Ni<sub>3</sub>Cu<sub>3</sub>In<sub>2</sub> (R3m), 3 GPa by LDA -> average volume per atom 12.5 Å³ per atom
Sn3Se4S2, sheet, +2% uniaxial strain in its plane, at right angles to a shortest lattice vector by GLLB-SC -> electron effective mass 0.36 m0
Nb<sub>4</sub>FeSi (P4/mcc) by PBE -> average volume per atom 16.3 Å³ per atom
PbZnO<sub>2</sub> (P4mm), +1.2% [110] uniaxial strain by rev-vdW-DF2 -> strain energy 1.217 meV per atom, axial stress under uniaxial loading (tensile positive) 2.016 GPa
InGaS2, sheet, on the lattice of InGaSe2 by HSE03 -> ionisation energy 6.54 eV
YScGaN3 (P3m1) by r2SCAN+D3(BJ) -> C<sub>13</sub> 100.0 GPa, C<sub>33</sub> 403.7 GPa, C<sub>44</sub> 89.98 GPa, Poisson's ratio (Hill) 0.310, longitudinal sound speed in the polycrystalline material 7.385 km s⁻¹, S-wave velocity of the polycrystalline material 3.876 km s⁻¹
CdSe (P6<sub>3</sub>/mmc) by PET-MAD-S 1.6 (machine-learned potential) -> total energy per atom referenced to the wurtzite (B4) structure 123.5 meV per atom
CsCdI<sub>2</sub>Br (Pmmm), +1.2% [010] uniaxial strain by PBEsol -> lowest zone-center optical phonon frequency (negative if imaginary) 25.22 cm⁻¹, mean high-frequency relative permittivity 4.560
In<sub>2</sub>Al<sub>4</sub>NSb<sub>5</sub> (P3m1), 6 GPa by PBEsol -> a-axis lattice constant 4.094 angstrom, lattice parameter c 20.71 angstrom, density 5.305 g/cc, nearest-neighbor distance averaged over all atoms 2.448 angstrom, minimum first-shell distance around Al 1.835 angstrom, longest Al–neighbour distance in the first coordination sphere 2.607 angstrom
Fe3Al (Fm-3m) by PW91 (remark: without LO-TO splitting) -> highest Γ-point phonon frequency 352 cm⁻¹
Tl2O, sheet, -1.5% biaxial strain in its plane by HSE06@PBE -> ionisation energy 5.34 eV
InGaNSb (Pmc2<sub>1</sub>), -1% [001] uniaxial strain by r2SCAN -> average volume per atom 21.1 Å³ per atom
Sc<sub>2</sub>InAlN<sub>4</sub> (C2/m), +2.4% strain along [100], no Poisson relaxation by PBE (remark: doubtful) -> electron effective mass 0.66 m0
Hg (P6/mmm) by r2SCAN -> average volume per atom 27.4 Å³ per atom; vs measured: Hg (P21/c): volume 45.13 Å³/atom (diffraction)
HgSiO<sub>3</sub> (C2/m) by MACE-MPA-0+D3(BJ) (machine-learned potential) (remark: without LO-TO splitting) -> highest Γ-point phonon frequency 918 cm⁻¹
MnCoNi<sub>2</sub> (Pmmm), -0.75% [010] uniaxial strain by LDA -> total magnetic moment per atom 1.38 μB/atom
Co3NiSiPb (P3m1), -0.5% uniaxial strain along [0001] by PBEsol -> electronic density of states near the Fermi level (within about 0.2 eV) 1.204 states/eV per atom, DOS spin polarization near E<sub>F</sub> -44.49 %, highest spin moment of any atom 0.870 Bohr magnetons, strain energy 0.144 meV per atom, axial stress under uniaxial loading (tensile positive) -0.340 GPa
CaMnFeP<sub>2</sub> (I-4m2) by PBE (remark: doubtful: it includes the strain energy of another functional's geometry) -> formation energy per atom -0.78 eV per atom
PbI<sub>2</sub>, free-standing 2D crystal by HSE06 -> calculated band gap 3.28 eV
LuFe<sub>2</sub>B<sub>2</sub>C (I4/mmm) by MS2 -> electronic density of states near the Fermi level (within about 0.2 eV) 0.379 states/eV per atom, DOS spin polarization near E<sub>F</sub> -52.77 %, highest spin moment of any atom 1.676 Bohr magnetons
TiNbAl<sub>6</sub> (P4/mmm) by PBE -> density of states at the Fermi level 0.281 states/eV per atom
VWN2 (Imm2) by r2SCAN -> electronic density of states near the Fermi level (within about 0.2 eV) 0.511 states/eV per atom, mean Fermi speed 3.948 10⁵ m/s
1T-NiTe<sub>2</sub>, +2% (0001) biaxial strain by PBE+D3(BJ) -> average volume per atom 22.1 Å³ per atom; vs measured: unstrained NiTe2 (P-3m1): volume 22.94 Å³/atom (diffraction)
LaCu<sub>2</sub> (P6/mmm) by RPBE -> electronic density of states near the Fermi level (within about 0.2 eV) 0.632 states/eV per atom, mean Fermi speed 5.301 10⁵ m/s